Computed values

According to vdW-DF2, a (101̄1)-oriented surface of hcp Ni (slab thickness = 7.5 Å) has a surface energy σ of 1.9 J/m2. As measured, Ni (Fm-3m) has a mean surface energy of 2.385 J/m² (high temperature, printed temperature unit doubtful).

At the DFT-r2SCAN level, hexagonal NbTe₂ (P6̄m2, no. 187) shows an average DOS within approximately ±0.4 eV of the Fermi level of 0.745 states/eV per atom.

According to DFT-PBEsol, a (100)-oriented surface of tetragonal UCoP₂ (P4/nmm, no. 129) (slab thickness = 5.5 Å) has a workfunction of 3.8 eV.

At the MS2 level, cubic HfV (Pm3̄m, no. 221) (remark: doubtful: it includes the strain energy of another functional's geometry) shows a ΔH_mix from the Im3̄m end members V and Hf of -76.95 meV per atom.

At the DFT-HSE06 level, a (100)-oriented surface of tetragonal Na₂AgAsS₄ (I4̄, no. 82) (slab thickness = 7.0 Å) shows a surface energy σ of 0.2 J/m2.

According to DFT-HSE06, monoclinic GeO₂ has a calculated minimum direct energy gap of 4.152 eV. As measured, GeO2 (rutile, P42/mnm) has a band gap of 4.68 eV.

At the DFT-PBEsol level, Ge7C (P-43m) shows a ΔE_f of 0.3 eV per atom.

At the AM05 level, P substituting for C (next to 4 Ge) in Ge6Si5C3 (Cm) (1 in 6) shows an average DOS within approximately ±0.4 eV of the Fermi level of 0.129 states/eV per atom.

At the TM level, Ti2ZnN (P63/mmc) shows an average DOS within approximately ±0.4 eV of the Fermi level of 0.526 states/eV per atom.

According to r2SCAN+rVV10, cubic MnCo₂Ge (Fm3̄m, no. 225) has an average DOS within approximately ±0.4 eV of the Fermi level of 0.372 states/eV per atom, a near-E_F spin polarization of 60.88 % and a maximum atom-resolved spin moment of 3.222 μ_B. Experimentally, it has an ordered moment of 3.25 μB (for Mn, XMCD).

At the DFT-PBEsol level, trigonal Mg₃La₃Cu₃As₅P (P31m, no. 157) shows a CBM effective mass of 0.44 m0.

At the DFT-HSE06 level, a neutral rubidium-on-cesium antisite defect in hexagonal ordered Cs₀.₅Rb₀.₅YSe₂ (P6̄m2, no. 187) (32-atom cell, chemical potentials of the pure elements) (remark: doubtful: it includes the strain energy of another functional's geometry) shows an E_form of 0.0 eV.

At the DFT-PBEsol level, a (100)-oriented surface of tetragonal LaAu₂GaSi (P4/nmm, no. 129) (slab thickness = 4.3 Å) shows an average DOS within approximately ±0.2 eV of the Fermi level of 0.829 states/eV per atom.

At the r2SCAN+rVV10 level, a platinum-on-palladium substitution in cubic VPd₃ (Pm3̄m, no. 221) (1 in every 24 substituted) (remark: doubtful) shows a total spin moment per cell of 10.76 μ_B.

At the DFT-HSE06 level, a (101)-oriented surface of scheelite-type LuVO₄ (slab thickness = 9.0 Å) shows a surface energy σ of 0.9 J/m2.

At the DFT-HSE06 level, a tellurium-on-chlorine substitution (next to 1 Ag) in tetragonal double perovskite Cs₂AgAuCl₆ (1 in every 24 substituted) (remark: doubtful) shows a calculated largest energy gap near the Fermi level of 0.952 eV and a calculated energy gap between occupied and unoccupied states of 0.952 eV.

According to PBEsol+DMFT, monoclinic MnSnSe₄ (C2/m, no. 12) has a largest local d moment surviving at long times in the paramagnet of 3.217 μ_B and a largest equal-time local magnetic moment of any d shell of 3.441 μ_B.

According to PET-OMat-S (machine-learned potential), tetragonal Co₄CuGa₅ (P4/mmm, no. 123) has a Voigt–Reuss–Hill shear modulus of 53.35 GPa, an isotropic Young's modulus in the Voigt–Reuss–Hill (VRH) scheme of 143.0 GPa, a stiffness matrix element C11 of 194.9 GPa, a stiffness matrix element C12 of 121.8 GPa, a stiffness matrix element C13 of 132.7 GPa and a stiffness matrix element C33 of 176.3 GPa.

According to DFT-HSE06, a (110)-oriented surface of tetragonal AuZn₄Ga (P4/mmm, no. 123) (slab thickness = 4.8 Å) has a calculated band-gap energy of 0.0 eV.

At the DFT-r2SCAN level, a (100)-oriented surface of tetragonal CaIn₂Ga₂ (I4/mmm, no. 139) (slab thickness = 6.8 Å) shows an average DOS within approximately ±0.2 eV of the Fermi level of 0.507 states/eV per atom.

At the PET-OMat-S (machine-learned potential) level, a neutral cadmium monovacancy (site 3 of 3) in orthorhombic Rh₂Cd₅ (Pbam, no. 55) (supercell size: 28 atoms, chemical potential limit: Rh-rich) shows an E_form of 0.9 eV.

At the SevenNet-l3i5+D3(BJ) (machine-learned potential) level, a neutral hafnium monovacancy (site 3 of 3) in trigonal ordered Hf₀.₆Ti₀.₄S₀.₄Se₁.₆ (P3m1, no. 156) (45-atom cell, chemical potentials of the pure elements) shows an E_form of 7.3 eV.

At the PBEsol+DMFT level, a gold-on-ruthenium substitution in tetragonal ScRuAl₅ (P4/mmm, no. 123) (1 in every 4 substituted) shows a largest local d moment surviving at long times in the paramagnet of 0.051 μ_B and a largest equal-time local magnetic moment of any d shell of 1.343 μ_B.

At the HSEsol level, the (110) surface of La3Ag4Sn2Ge2 (C2/m) (12.9 Å film) (remark: doubtful: it includes the strain energy of another functional's geometry) shows a surface energy σ of 1.2 J/m2.